H_i^{0} in Zr3B4 in Immm (35-atom host supercell) was studied in r2SCAN+rVV10, where its density of states N(E) averaged over approximately E_F ± 0.4 eV equals 0.359 states/eV per atom.
Within rigid-ion Morse (force field), BaMgZr2O6 in I-42m is found to have a cell volume per atom of 14 Å^3/atom.
Ag_Ti (site 2 of 3) in MgTi5Ni6 in C2/m (1 out of 10) was studied in PBEsol, where its density of states N(E) averaged over approximately E_F ± 0.4 eV equals 0.912 states/eV per atom.
K substituting for Ba in BaMgAu in P-6m2 (1 in 8) was studied in vdW-DF3-opt2 (remark: doubtful: it includes the strain energy of another functional's geometry), where its energy of substitution equals 0.7 eV.
scandium(III) sulfide (Sc2S3) in Fddd was studied in HSE06, where its cell volume per atom equals 21 Å^3/atom.
Within r²SCAN, P_O (1-fold site) in zinc selenite (ZnSeO3) in Pnma (8.33% P substitution) is found to have a cell parameter a of 6.047 Å, a b of 7.882 Å, a c of 5.208 Å, a mean separation between the doped site and its nearest neighbour (NN) of 2.219 Å and a volumetric strain based on volume per atom of 8.332 %.
The (010) surface of Ni2CuAl4 in Amm2 (4.1 Å film) was studied in HSE06, where its calculated bandgap equals 0.0 eV.
Fe_Nb^{0} (12-fold site) in Nb5Fe4Si4 in I4/m (26-atom host supercell, chemical potentials taken from the elemental phases) was studied in LDA (remark: doubtful: it includes the strain energy of another functional's geometry), where its defect formation energy equals 2.7 eV.
Within PBEsol, Cu6SbAsSe8 in Amm2 is found to have a formation energy per atom of -0.1 eV per atom.
A (10-10) slab of LaRhSn in P-62m (19.3-Å-thick slab) was studied in r2SCAN+SOC, where its electron work function equals 2.7 eV.
Within HSE06, Sn_Al (next to 8 Al and 4 Zr) in ZrTi2Al5 in I4/mmm (1 out of 25) (remark: doubtful: it includes the strain energy of another functional's geometry) is found to have an energy of substitution of 0.7 eV.
A (010) slab of Ca3Zn2Si4 in C2/m (6.1-Å-thick slab) was studied in LDA (remark: doubtful: the cell's symmetry or starting geometry may have kept it from a lower structure), where its electron work function equals 4.0 eV.
Hf_Nb (next to 12 Al) in Ti3Nb3Al10 in Cmmm (1 out of 6) was studied in r²SCAN, where its energy of substitution equals -0.1 eV.
Ir2AgPt3Ni2Al8 in Amm2 was studied in vdW-DF2 (remark: doubtful: it includes the strain energy of another functional's geometry), where its enthalpy of mixing ΔH_mix from the I4mm end members IrPt2NiAl4 and IrAg2NiAl4 equals 14.16 meV atom⁻¹.
Within HSE06, ZnGeN2 in I-42d is found to have a calculated widest DOS gap near the Fermi level E_F of 3.019 eV and a calculated HOMO-LUMO energy gap ΔE_HL of 3.019 eV. Experiment gives ZnGeN2 (Pna21) a band gap of 3.4 eV (vapor-liquid-solid grown, photoluminescence).
Li2Ba2ZrS5 in C2/m was studied in rVV10, where its electron band mass equals 0.53 m_0.
A (010) slab of BeZnTe2 in Pmc21 (21.4-Å-thick slab) was studied in HSE03, where its calculated bandgap equals 2.4 eV.
Within HSE06@PBE, a nanosheet of Bi2Sb2TeSe5 is found to have an E_vac − E_CBM of 4.8 eV.
A (101) slab of SrNi4Sn2 in I4/mcm (8.2-Å-thick slab) was studied in HSE06, where its electron work function equals 3.6 eV.
ScTiCu4Al2 in Fddd was studied in r²SCAN, where its cell parameter a equals 8.578 Å, its b equals 8.583 Å and its c equals 12.13 Å.
Zn_Al^{0} in Zn4Al3 in P63/m (Al-rich environment, 28 atoms per supercell) was studied in HSE06 (remark: doubtful: it includes the strain energy of another functional's geometry), where its defect formation energy equals -0.3 eV.
CrPO5 in Cc was studied in mBEEF, where its largest single-site spin moment (m_max) equals 1.130 μB.
Within WC, V_O^{0} (next to 2 H) in kieserite-type H2NiSeO5 (36-atom host supercell) is found to have a calculated widest DOS gap near the Fermi level E_F of 0.731 eV and a calculated HOMO-LUMO energy gap ΔE_HL of 0.731 eV.
Within PBEsol+SOC, GdY2Zn6Al6 in Fmmm is found to have a calculated bandgap of 0.0 eV.
Al2SiO5 in Cmcm was studied in DD-r2SCANH, where its calculated bandgap equals 9.7 eV. When Al2SiO5 (Pnma) is measured, the band gap is 9.1 eV (single crystal, XPS valence edge plus core-level electron energy loss onset).
Within r²SCAN, Sr3Pb2Nb4O15 in P3m1 is found to have a formation energy per atom of -2.9 eV per atom.
A (10-10) slab of hexagonal Ti3Sn (10.1-Å-thick slab) was studied in HSEsol, where its electron work function equals 4.5 eV.
V_Ag^{0} (site 4 of 5) in Ag12InSn3 in P4/mmm (32-atom host supercell) was studied in LDA, where its density of states N(E) averaged over approximately E_F ± 0.4 eV equals 0.337 states/eV per atom.
La3AuZn2 in P4/mmm was studied in PET-OMAD-S (machine-learned potential) (remark: doubtful: it relaxed to a cell whose proportions differ from the given one's by over 8%), where its formation energy per atom equals -0.5 eV per atom.
BaRhPdBi2 in P21/m was studied in LDA, where its density of states N(E) averaged over approximately E_F ± 0.2 eV equals 0.617 states/eV per atom.
A neutral H interstitial in Mg15Sc in P-6m2 (48-atom cell) was studied in HSE12s, where its density of states N(E) averaged over approximately E_F ± 0.4 eV equals 0.407 states/eV per atom.
Within r²SCAN, In_Sn in BaAu2SnS4 in C2221 (1 out of 4) is found to have a calculated widest DOS gap near the Fermi level E_F of 1.158 eV and a calculated HOMO-LUMO energy gap ΔE_HL of 0.000 eV.